First-principles data

1. CoAg$_{7}$ (space group I4/mmm, No. 139): MACE-MPA-0 (machine-learned potential) cell volume per atom 17.3 Å3/atom
2. Cu$_{2}$ZnSnSe$_{2}$Te$_{2}$ (space group C2, No. 5), ε_[001] = +0.75%, uniaxial: DFT (r2SCAN) cell volume per atom 25.8 Å3/atom
3. C$_{18}$H$_{12}$N$_{6}$NiS$_{4}$ (space group P-1, No. 2), pressure: 4 GPa: r2SCAN+rVV10 cell volume per atom 10.4 Å3/atom; vs expt.: C18H12N6NiS4 (P-1) at ambient pressure: volume 12.44 Å³/atom (100 K, diffraction)
4. RuAu2O2F4 (space group C2/m): DFT-LDA cell volume per atom 14.9 Å3/atom
5. Cd$_{2}$Sn$_{2}$PSb$_{3}$ (space group C2, No. 5), (001) plane strained biaxially by -2.4%: DFT (PBEsol) cell volume per atom 30.9 Å3/atom
6. Pb$_{2}$HgSeTe$_{2}$ (space group Imm2, No. 44): DFT (PBEsol) cell volume per atom 29.5 Å3/atom
7. Fe6InSb (space group P4/mmm): PET-OMat-S (machine-learned potential) cell volume per atom 13.7 Å3/atom
8. Cd$_{7}$Se$_{5}$Te$_{2}$ (space group R3m, No. 160): DFT (r2SCAN) cell volume per atom 30.6 Å3/atom
9. C$_{14}$H$_{12}$N$_{2}$S$_{4}$ (space group P-1, No. 2), pressure: 2 GPa: r2SCAN+D3(BJ) cell volume per atom 9.9 Å3/atom
10. Cu4ScInAl2S4Se4 (space group C2), -1% biaxial strain in the (100) plane: CHGNet 0.3.0 (machine-learned potential) cell volume per atom 21.5 Å3/atom
11. CaMn$_{2}$P$_{2}$ (space group I4/mmm, No. 139), (001) plane strained biaxially by +0.5%: DFT (PBEsol) cell volume per atom 14.4 Å3/atom
12. NbPt (space group Pm-3m): PET-OMAD-S (machine-learned potential) cell volume per atom 16.5 Å3/atom
13. HfNbCoSi2 (space group C2/m), -1.5% biaxial strain in the (010) plane: DFT (r2SCAN) cell volume per atom 14.5 Å3/atom
14. Pb$_{2}$FeH$_{6}$ (space group Fm-3m, No. 225): DFT-LDA cell volume per atom 10.3 Å3/atom
15. Cd$_{6}$S$_{2}$Se$_{3}$Te (space group Cm, No. 8), (001) plane strained biaxially by +1.6%: Stillinger-Weber (force field) cell volume per atom 28.2 Å3/atom
16. Ba2CoSeO6 (space group Fm-3m): PET-OMat-S (machine-learned potential) cell volume per atom 13.2 Å3/atom
17. Cs$_{2}$KRbMg$_{2}$Cd$_{2}$Sb$_{4}$ (space group Fmm2, No. 42), ε_[100] = +1.2%, uniaxial: hybrid DFT (HSE06) cell volume per atom 35.8 Å3/atom
18. Mn2SiGe (space group P21), +1.6% biaxial strain in the (001) plane: PET-OMat-S (machine-learned potential) cell volume per atom 12.9 Å3/atom
19. B$_{5}$PAs$_{3}$Sb (space group R3m, No. 160), (0001) plane strained biaxially by -1%: DFT (PBEsol) cell volume per atom 13.8 Å3/atom
20. Mg$_{2}$Cd$_{5}$Se$_{2}$Te$_{5}$ (space group R3m, No. 160): DFT (PBEsol) cell volume per atom 32.0 Å3/atom
21. alpha-TiAu: TM cell volume per atom 16.6 Å3/atom; vs expt.: TiAu (Pm-3m): volume 17.23 Å³/atom (diffraction)
22. AuGe$_{4}$P$_{2}$ (space group C2/m, No. 12): SevenNet-0 (machine-learned potential) cell volume per atom 20.0 Å3/atom
23. LaAu2BiS4 (space group P2/m): MACE-MPA-0 (machine-learned potential) (remark: doubtful: it relaxed to a cell whose proportions differ from the given one's by over 8%) cell volume per atom 23.1 Å3/atom
24. Ba$_{2}$TlSbO$_{6}$ (space group Fm-3m, No. 225): DFT (r2SCAN) cell volume per atom 14.9 Å3/atom